Simulation summary

CdZnMn4O8 (space group F222), -1.5% biaxial strain in the (001) plane by PBEsol → calculated minimum direct band gap 1.032 eV
MgAl2ZrO6 (space group P4/mmm) by HSE06@PBE → calculated minimum direct band gap 4.694 eV
demicheleite-(Cl) (BiSCl), ε_biax = +0.5% in the (001) plane by PBE+D3(BJ) → calculated minimum direct band gap 1.872 eV [measured: unstrained BiSCl (Pnma): band gap 1.89 eV (experimental value quoted from Springer Materials)]
monoclinic Ga3InO6 (space group Cm, No. 8), under 4 GPa pressure by PBE → calculated minimum direct band gap 1.735 eV [measured: In0.5Ga1.5O3 (alloy, monoclinic beta-Ga2O3 type (dominant), C2/m): band gap 4.55 eV (film)]
trigonal In2AlGaAs4 (space group P3m1, No. 156), under 1.5 GPa pressure by PBEsol (remark: doubtful: the gap is so narrow that the bands may be crossed or inverted) → calculated minimum direct band gap 0.107 eV
Si2N2O (space group Cmc21) by GW (G0W0 from PBE) → calculated minimum direct band gap 7.093 eV
rhombohedral In2PBr (space group R3m, No. 160) by GW (G0W0 from PBEsol) → calculated minimum direct band gap 1.737 eV
hexagonal CaHgPbSe3 (space group P-6, No. 174) by TASK → calculated minimum direct band gap 0.951 eV
monoclinic TaNbO5 (space group P2/m, No. 10), +2.25% shear deformation between [001] and [010] by HSE06@PBE → calculated minimum direct band gap 3.838 eV
Sc5In2N7 (space group C2/m), +1.6% biaxial strain in the (010) plane by B3LYP → calculated minimum direct band gap 2.387 eV
orthorhombic GaAl2As3 (space group Imm2, No. 44), under 4.5 GPa pressure by PBEsol → calculated minimum direct band gap 1.598 eV
monoclinic Sc4InN5 (space group C2/m, No. 12), +2% (001) biaxial strain, out-of-plane dimension fixed by r2SCAN → calculated minimum direct band gap 1.660 eV
trigonal Cd2STe (space group P3m1, No. 156) by HSE06 → calculated minimum direct band gap 0.683 eV
corundum-type In2O3 (space group R-3c), +2% biaxial strain in the (0001) plane, other dimensions held by r2SCAN → calculated minimum direct band gap 1.354 eV [measured: unstrained In2O3 (Ia-3): optical gap 3.7 eV (roughly, the onset of strong absorption, above a weak onset, at an unstated temperature)]
HfTiO4 (space group Pmmm), +6.75% shear strain between [100] and [001] by PBE → calculated minimum direct band gap 1.871 eV
hexagonal MoSeS (space group P-6m2, No. 187), +1.5% (0001) biaxial strain, out-of-plane dimension fixed by HSE06@PBE → calculated minimum direct band gap 1.857 eV
monoclinic ZrTiO4 (space group P2_1/m, No. 11), +1.5% (100) biaxial strain, out-of-plane dimension fixed by PBE → calculated minimum direct band gap 2.776 eV [measured: unstrained ZrTiO4 (alloy, Pbcn): band gap 3.65 eV (diffuse reflectance at room temperature)]
SnGeO2 (space group Aem2) by HSE06@PBE → calculated minimum direct band gap 2.944 eV
CaO2 (space group I4/mmm) by HSE06@PBE → calculated minimum direct band gap 5.278 eV
ScGaAlN3 (space group P3m1) by r2SCAN → calculated minimum direct band gap 2.510 eV
trigonal Cd4S3Se (space group P3m1, No. 156), ε_biax = -1.5% in the (0001) plane by B3LYP → calculated minimum direct band gap 1.842 eV
monoclinic Ag2CO3 (space group C2/m, No. 12), under 5 GPa pressure by HSE06@PBE → calculated minimum direct band gap 1.938 eV
Na4OI2 (space group I4/mmm) by PBEsol → calculated minimum direct band gap 2.292 eV
1T-SnSe2 (space group P-3m1, No. 164) by HSEsol → calculated minimum direct band gap 1.438 eV [measured: smallest direct gap 1.62 eV (optical measurement)]